First-principles data

DFT (r2SCAN) predicts that RbKNb2O6 (space group P4/mmm) (-0.8% uniaxial strain along [001]) has a cell length a of 5.691 angstrom, a unit-cell parameter c of 3.986 angstrom, a mass density of 5.227 g/cc, a ⟨d<sub>NN</sub>⟩ of 2.168 angstrom, a minimum distance from Rb to its nearest neighbors of 2.845 angstrom and a maximum distance from Rb to its first-shell neighbors of 2.846 angstrom.
DFT (PBE) gives CoNi<sub>2</sub>Si<sub>6</sub> (space group P-3m1, no. 164) a cell length a of 3.811 angstrom, a unit-cell parameter c of 9.433 angstrom, a mass density of 4.827 g/cc, a ⟨d<sub>NN</sub>⟩ of 2.320 angstrom, a minimum distance from Co to its nearest neighbors of 2.295 angstrom and a maximum distance from Co to its first-shell neighbors of 2.326 angstrom.
DFT (PBEsol) gives alpha-O<sub>5</sub>V<sub>2</sub> a cell length a of 3.543 angstrom, a lattice parameter b of 11.59 angstrom, a mass density of 3.450 g/cc and a ⟨d<sub>NN</sub>⟩ of 1.696 angstrom. In the lab, it shows a = 11.493, b = 3.562, c = 4.369 Å (powder X-ray diffraction, on the paper's own axes) and a density of 3.35 g/cm³ (298 K).
DFT (r2SCAN) gives BLi (space group P6<sub>3</sub>/mmc, no. 194) a cell length a of 4.017 angstrom, a unit-cell parameter c of 3.097 angstrom, a mass density of 1.362 g/cc and a ⟨d<sub>NN</sub>⟩ of 1.934 angstrom.
DFT (PBEsol) gives NbO<sub>6</sub>Pb<sub>2</sub>Sc (space group Pmm2, no. 25) (-1% equibiaxial strain in (010)) a cell length a of 3.962 angstrom, a lattice parameter b of 8.116 angstrom, a unit-cell parameter c of 4.190 angstrom, a mass density of 7.990 g/cc, a ⟨d<sub>NN</sub>⟩ of 2.036 angstrom and a minimum distance from O to its nearest neighbors of 1.830 angstrom.
DFT (r2SCAN) gives Pt (space group Fm-3m, no. 225) (at p = 10 GPa) a cell length a of 3.900 angstrom, a mass density of 21.84 g/cc, a ⟨d<sub>NN</sub>⟩ of 2.758 angstrom, a minimum distance from Pt to its nearest neighbors of 2.758 angstrom, a maximum distance from Pt to its first-shell neighbors of 2.758 angstrom and a dilatation ΔV/V of -3.290 %. Experimentally, Pt (cubic, Fm-3m) at ambient pressure has a density of 21.4 g/cm³. Experimentally, Pt (fcc, Fm-3m) at ambient pressure has a = 3.924 Å.
DFT (LDA) gives AgCl<sub>6</sub>Li<sub>5</sub> (space group C2/m, no. 12) (-1% equibiaxial strain in (010)) a cell length a of 18.45 angstrom, a lattice parameter b of 3.593 angstrom, a unit-cell parameter c of 6.143 angstrom, a mass density of 3.072 g/cc, a ⟨d<sub>NN</sub>⟩ of 2.484 angstrom and a minimum distance from Cl to its nearest neighbors of 2.456 angstrom.
PBE+D3(BJ) gives VBrCl (space group Cm) (+0.5% uniaxial strain along [100]) a cell length a of 6.077 angstrom, a lattice parameter b of 3.673 angstrom, a unit-cell parameter c of 6.000 angstrom, a mass density of 4.125 g/cc, a ⟨d<sub>NN</sub>⟩ of 2.513 angstrom and a minimum distance from Br to its nearest neighbors of 2.584 angstrom.
rev-vdW-DF2 predicts that litharge (OPb) (-1% equibiaxial strain in (001)) has a cell length a of 3.992 angstrom, a unit-cell parameter c of 5.120 angstrom, a mass density of 9.084 g/cc, a ⟨d<sub>NN</sub>⟩ of 2.332 angstrom, a minimum distance from O to its nearest neighbors of 2.332 angstrom and a maximum distance from O to its first-shell neighbors of 2.332 angstrom. As measured, unstrained OPb (litharge (red, α, B10 type), P4/nmm) has a = 3.964 Å. As measured, unstrained OPb (tetragonal, P4/nmm) has a density of 9.355 g/cm³.
DFT (PBEsol) predicts that Al<sub>3</sub>As<sub>3</sub>InN (space group Cm, no. 8) (+1% equibiaxial strain in (001)) has a cell length a of 7.856 angstrom, a lattice parameter b of 7.797 angstrom, a unit-cell parameter c of 6.533 angstrom, a mass density of 4.454 g/cc, a ⟨d<sub>NN</sub>⟩ of 2.170 angstrom and a minimum distance from As to its nearest neighbors of 2.438 angstrom.
DFT (PBEsol) predicts that La<sub>2</sub>Li<sub>2</sub>Se<sub>10</sub>Ti<sub>3</sub> (space group I4/mmm, no. 139) (at p = 4 GPa) has a cell length a of 4.944 angstrom, a unit-cell parameter c of 28.34 angstrom, a mass density of 5.875 g/cc and a ⟨d<sub>NN</sub>⟩ of 2.512 angstrom.
DFT (PBE) predicts that Cd<sub>2</sub>SSe (space group P3m1, no. 156) (-2.4% equibiaxial strain in (0001)) has a cell length a of 4.188 angstrom, a unit-cell parameter c of 7.150 angstrom, a mass density of 5.136 g/cc, a ⟨d<sub>NN</sub>⟩ of 2.580 angstrom, a minimum distance from Cd to its nearest neighbors of 2.558 angstrom and a maximum distance from Cd to its first-shell neighbors of 2.676 angstrom.
DFT (PBE) predicts that δ-NNb has a cell length a of 4.419 angstrom, a mass density of 8.230 g/cc and a ⟨d<sub>NN</sub>⟩ of 2.209 angstrom. In the lab, it shows a = 4.37 Å (NaCl type) and a density of 8.4 g/cm³ (fcc, 298 K).
DFT (PBE) predicts that Al<sub>9</sub>NbTaTi (space group Fmm2, no. 42) has a cell length a of 5.445 angstrom, a lattice parameter b of 8.618 angstrom, a unit-cell parameter c of 16.32 angstrom, a mass density of 4.895 g/cc and a ⟨d<sub>NN</sub>⟩ of 2.712 angstrom.
rev-vdW-DF2 gives Bi4SeS (space group P-3m1) a cell length a of 4.173 angstrom, a unit-cell parameter c of 23.94 angstrom, a mass density of 8.711 g/cc and a ⟨d<sub>NN</sub>⟩ of 2.991 angstrom.
DFT (PBEsol) predicts that YSc2In2N5 (space group Immm) (+1% biaxial strain in the (100) plane) has a cell length a of 3.271 angstrom, a lattice parameter b of 4.721 angstrom, a unit-cell parameter c of 16.31 angstrom, a mass density of 6.309 g/cc, a ⟨d<sub>NN</sub>⟩ of 2.280 angstrom and a minimum distance from N to its nearest neighbors of 2.243 angstrom.
DFT (PBE) predicts that BaNiS<sub>2</sub> (space group P4/nmm, no. 129) (under uniaxial strain of +2% in the [001] direction) has a cell length a of 4.412 angstrom, a unit-cell parameter c of 9.164 angstrom, a mass density of 4.843 g/cc, a ⟨d<sub>NN</sub>⟩ of 2.538 angstrom, a minimum distance from Ni to its nearest neighbors of 2.338 angstrom and a maximum distance from Ni to its first-shell neighbors of 2.338 angstrom. As measured, unstrained BaNiS2 (P4/nmm) has a = 4.44, c = 8.912 Å (300 K, synchrotron powder XRD). As measured, unstrained BaNiS2 (tetragonal, P4/nmm) has a density of 4.93 g/cm³ (single crystal, from cell volume, X-ray).
DFT (PBEsol) predicts that klockmannite CuSe (space group P63/mmc) (at 5 GPa) has a cell length a of 3.897 angstrom, a unit-cell parameter c of 16.77 angstrom, a mass density of 6.437 g/cc, a ⟨d<sub>NN</sub>⟩ of 2.305 angstrom, a minimum distance from Cu to its nearest neighbors of 2.250 angstrom and a maximum distance from Cu to its first-shell neighbors of 2.388 angstrom. Experiment gives CuSe (P63/mmc) at ambient pressure a density of 5.99 g/cm³ (298 K). Experiment gives CuSe (klockmannite, P63/mmc) at ambient pressure a = 3.938, c = 17.25 Å.
DFT (PBEsol) gives MgZn3O4 (space group P3m1) (+1% uniaxial strain along [0001]) a cell length a of 3.241 angstrom, a unit-cell parameter c of 10.47 angstrom, a mass density of 4.960 g/cc, a ⟨d<sub>NN</sub>⟩ of 1.975 angstrom, a minimum distance from O to its nearest neighbors of 1.963 angstrom and a maximum distance from O to its first-shell neighbors of 1.988 angstrom.
DFT (PBEsol) predicts that Al (space group Fm-3m) (at 4 GPa) has a cell length a of 3.955 angstrom, a mass density of 2.898 g/cc, a ⟨d<sub>NN</sub>⟩ of 2.796 angstrom, a minimum distance from Al to its nearest neighbors of 2.796 angstrom, a maximum distance from Al to its first-shell neighbors of 2.796 angstrom and a dilatation ΔV/V of -4.298 %. Experiment gives Al (Fm-3m) at ambient pressure a density of 2.699 g/cm³ (nominal density). Experiment gives Al (fcc, Fm-3m) at ambient pressure a = 4.04 Å (298 K).
DFT (LDA) predicts that B<sub>2</sub>NP (space group R3m, no. 160) (+2% equibiaxial strain in (0001)) has a cell length a of 2.933 angstrom, a unit-cell parameter c of 14.27 angstrom, a mass density of 3.121 g/cc, a ⟨d<sub>NN</sub>⟩ of 1.687 angstrom, a minimum distance from P to its nearest neighbors of 1.857 angstrom and a maximum distance from P to its first-shell neighbors of 1.944 angstrom.
PBE+D3(BJ) gives 1T-HfS<sub>2</sub> (space group P-3m1, no. 164) (+1% equibiaxial strain in (0001)) a cell length a of 3.634 angstrom, a unit-cell parameter c of 5.733 angstrom, a mass density of 6.144 g/cc, a ⟨d<sub>NN</sub>⟩ of 2.543 angstrom, a minimum distance from S to its nearest neighbors of 2.543 angstrom and a maximum distance from S to its first-shell neighbors of 2.543 angstrom. Measurements on unstrained HfS2 (1T, P-3m1) find a = 3.63, c = 5.854 Å. Measurements on unstrained HfS2 (P-3m1) find a density of 6.03 g/cm³.
DFT (PBEsol) gives BaSi<sub>2</sub> (space group P6/mmm, no. 191) (under uniaxial strain of +0.5% in the [1-100] direction) a cell length a of 4.114 angstrom, a unit-cell parameter c of 5.011 angstrom, a mass density of 4.394 g/cc, a ⟨d<sub>NN</sub>⟩ of 2.728 angstrom, a minimum distance from Ba to its nearest neighbors of 3.444 angstrom and a maximum distance from Ba to its first-shell neighbors of 3.458 angstrom. In experiments on unstrained BaSi2 (P6/mmm), a = 4.39, c = 4.83 Å (diffraction). In experiments on unstrained BaSi2 (orthorhombic BaSi2 type, Pnma), the density is 3.54 g/cm³.
DFT (PBE) gives BNi<sub>6</sub>Si<sub>2</sub> (space group P-62m, no. 189) a cell length a of 6.128 angstrom, a unit-cell parameter c of 2.861 angstrom, a mass density of 7.479 g/cc, a ⟨d<sub>NN</sub>⟩ of 2.237 angstrom, a minimum distance from Ni to its nearest neighbors of 2.071 angstrom and a maximum distance from Ni to its first-shell neighbors of 2.861 angstrom. Measurements on BNi6Si2 (P-62m) find a = 6.105, c = 2.875 Å (Fe2P type (C22)).
DFT (PBE) gives O<sub>9</sub>Pb<sub>3</sub>SnTi<sub>2</sub> (space group Pmm2, no. 25) (+2.4% equibiaxial strain in (010)) a cell length a of 3.958 angstrom, a lattice parameter b of 11.39 angstrom, a unit-cell parameter c of 5.009 angstrom, a mass density of 7.205 g/cc, a ⟨d<sub>NN</sub>⟩ of 2.027 angstrom and a minimum distance from Pb to its nearest neighbors of 2.458 angstrom.
DFT (PBE) gives Fe<sub>2</sub>Hg<sub>2</sub>Zn<sub>9</sub> (space group I-43m, no. 217) a cell length a of 9.295 angstrom.
DFT (PBE) gives Al<sub>2</sub>GaN<sub>3</sub> (space group Cm, no. 8) (+1% equibiaxial strain in (001)) a cell length a of 11.69 angstrom, a lattice parameter b of 3.189 angstrom, a unit-cell parameter c of 7.433 angstrom, a mass density of 4.112 g/cc, a ⟨d<sub>NN</sub>⟩ of 1.918 angstrom and a minimum distance from Al to its nearest neighbors of 1.903 angstrom.
PBE+D3(BJ) gives Bi<sub>2</sub>SeTe<sub>2</sub> (space group R3m, no. 160) (under uniaxial strain of +0.8% in the [1-100] direction) a cell length a of 4.332 angstrom, a unit-cell parameter c of 29.42 angstrom, a mass density of 7.874 g/cc, a ⟨d<sub>NN</sub>⟩ of 3.024 angstrom, a minimum distance from Bi to its nearest neighbors of 2.908 angstrom and a maximum distance from Bi to its first-shell neighbors of 3.268 angstrom. As measured, unstrained Bi2SeTe2 (kawazulite, R-3m) has a density of 8.08 g/cm³ (calculated from X-ray cell).
DFT (r2SCAN) predicts that Co<sub>7</sub>Ge<sub>3</sub>Si<sub>3</sub>Ti<sub>4</sub> (space group R3m, no. 160) (-1% equibiaxial strain in (0001)) has a cell length a of 10.51 angstrom, a unit-cell parameter c of 6.556 angstrom, a mass density of 7.192 g/cc, a ⟨d<sub>NN</sub>⟩ of 2.368 angstrom, a minimum distance from Co to its nearest neighbors of 2.264 angstrom and a maximum distance from Co to its first-shell neighbors of 2.698 angstrom.
DFT (PBEsol) gives C<sub>2</sub>Mn<sub>6</sub>SnZn (space group P4/mmm, no. 123) a cell length a of 3.817 angstrom, a unit-cell parameter c of 7.638 angstrom, a mass density of 8.025 g/cc, a ⟨d<sub>NN</sub>⟩ of 2.063 angstrom, a minimum distance from C to its nearest neighbors of 1.898 angstrom and a maximum distance from C to its first-shell neighbors of 1.920 angstrom.
DFT (PBEsol) predicts that CoGePtSi (space group Pm, no. 6) (at p = 7.5 GPa) has a cell length a of 5.311 angstrom, a lattice parameter b of 3.366 angstrom, a unit-cell parameter c of 5.910 angstrom, a mass density of 11.15 g/cc, a ⟨d<sub>NN</sub>⟩ of 2.308 angstrom and an avg. NN distance at the Co site (10 neighbors) of 2.503 angstrom.
PBE+U gives CoMn<sub>2</sub>NaO<sub>6</sub> (space group C2/m, no. 12) a cell length a of 4.963 angstrom, a lattice parameter b of 8.604 angstrom, a unit-cell parameter c of 6.045 angstrom and a cell angle beta (conventional cell) of 108.2 °.